Calculated properties

crystal & symmetry & case & lab value & method & remark & result \\
\hline
N2 adsorbed on Si-terminated ZrSi2(021) (axes c < a < b) & - & - & - & rev-vdW-DF2 & - & adsorption-induced change in zero-point energy 0.05 eV; Bader charge on the adsorbate (net) -0.21 e; ΔΦ_ads at an area of 0.92 nm² per adsorbate -0.04 eV; highest unscaled harmonic adsorbate frequency ω_max 2187 cm^-1 \\
the gas-phase dissociative ionization e⁻ + HfCl3(SMe) → HfCl3 + SMe⁺ + 2 e⁻ & - & - & - & PBE0-D3(BJ)//ωB97X-D3(BJ) & not checked against measurements & thermochemical threshold E_th(0 K) 12.93 eV \\
gaseous FeI2(CO)3⁺ & - & doublet, rearranged, cation of: tricarbonyldiiodoiron & - & ωB97X-D3(BJ) & a ground state's spin is unsure; lacks the spin-orbit correction & net Hirshfeld charge on the Fe atom 0.10 e; minimum Hirshfeld charge on a single I atom 0.15 e; highest Hirshfeld charge on any I atom 0.16 e; spin population (Hirshfeld) of the iron atom 1.87; lowest Hirshfeld atomic spin density among the I atoms -0.49; highest I Hirshfeld spin population -0.43 \\
a free-standing (011) film of 8 cation layers cut from polar orthorhombic (Pca21) Hf0.5Zr0.5O2 & - & polar axis c, Hf and Zr in alternate planes, with 1 × (F⁻ added on the positive face and H⁺ added on the negative face) per 37 Å² cell & - & PBEsol on r²SCAN+rVV10 geometries & not checked against measurements & γ_surf (mean of both faces, relative to the crystal and free HF at 0 K) 0.97 J m⁻²; excess energy over the bulk monoclinic (P21/c) polymorph and free HF molecules at 0 K 338.0 meV per cation; energy of the parent bulk crystal relative to the bulk monoclinic (P21/c) phase 55.2 meV per cation \\
dissociation of adsorbed CH3C(CH)OH into adsorbed CH2C(CH)OH and H on Ru(0001) & - & - & - & optB88-vdW//rev-vdW-DF2 & the same calculation in rev-vdW-DF2 missed its lab check & forward barrier E_a,fwd, referenced to the adsorbed reactant 0.76 eV \\
gas-phase reaction Ni(dmap)2 → Ni(dmap) + dmap & - & dmap: 1-dimethylamino-2-propoxo & - & a collision-limit estimate on ωB97M-V//PBE0-D3(BJ) & not checked against measurements; unsure, as CCSD(T) disagrees; a ground state's spin is unsure & log10 of an upper bound on the high-pressure rate constant in s⁻¹ at 200 °C -25.7; log10 of an upper bound on the high-pressure rate constant in s⁻¹ at 300 °C -17.3; log10 of an upper bound on the high-pressure rate constant in s⁻¹ at 400 °C -11.4 \\
α-Co & - & Si_Co-V_Co associate, lowest-energy structure on the migration pathway & - & DFT-PBEsol & - & solute local moment -0.1 μB; defect-induced magnetic moment change ΔM -4.8 μB \\
amorphous phase of In-Ga-Zn-O with 2:3:1 cation stoichiometry & - & Ga atom (bonded to 5 O; 3.15 Å from the defect) at interstitial H (charge -1; as H on metal; nearest metals In at 1.8 Å, Ga at 1.8 Å, Zn at 2.8 Å, Ga at 3.0 Å and In at 3.1 Å) & - & LAK on r²SCAN geometries & such values missed their lab check; a learned potential made the glass; usually not the lowest form at this charge; the sign means little, as η is near 1 & C_Q (e²qQ/h) of ⁷¹Ga -14.4 MHz \\
GaAl7N8 & Cm & Sb on Al's site, an ordered alloy, on the 4b site with 4 N neighbours at a mean 1.89 Å & - & DFT-HSE06 & a charge may not be stable; the host's gap may be too narrow & (+2/+1) CTL above the VBM 3.12 eV; (+2/+1) CTL below the CBM 2.11 eV; (+1/0) CTL above the VBM 3.17 eV; (+1/0) CTL below the CBM 2.06 eV \\
gas-phase dissociative ionization e⁻ + ZrEtCl → ZrCl⁺ + C2H5 + 2 e⁻ & - & - & - & r²SCAN-D4//ωB97X-D3(BJ) & not checked against measurements; a ground state's spin is unsure & thermochemical threshold E_th(0 K) 9.44 eV \\
SiO2(101) surface (α-cristobalite) bearing 4.9 OH/nm² as single silanols & - & reaction O-H* + YCp3 → O-Y(C5H5)2* + CpH (first ligand exchange), surface cell area 1.63 nm² & - & r²SCAN+rVV10 & - & TS distance between the H and C atoms that become bonded 1.34 Å; TS distance between the Y and O atoms that become bonded 2.28 Å; TS bond length of the O–H bond that is cleaved 1.31 Å; TS bond length r(Y–C), shortest of 5 bonds broken in the reaction 2.80 Å; length of the longest of 5 scissile Y–C bonds in the TS geometry 2.94 Å; lower bound on the TS imaginary frequency 1049 cm^-1 \\
EuGe2-type CaSi2 & - & - & a = 3.85, c = 5.2 Å (diffraction) & DFT-PBEsol & - & cell parameter a 3.874 Å; cell length c 4.796 Å \\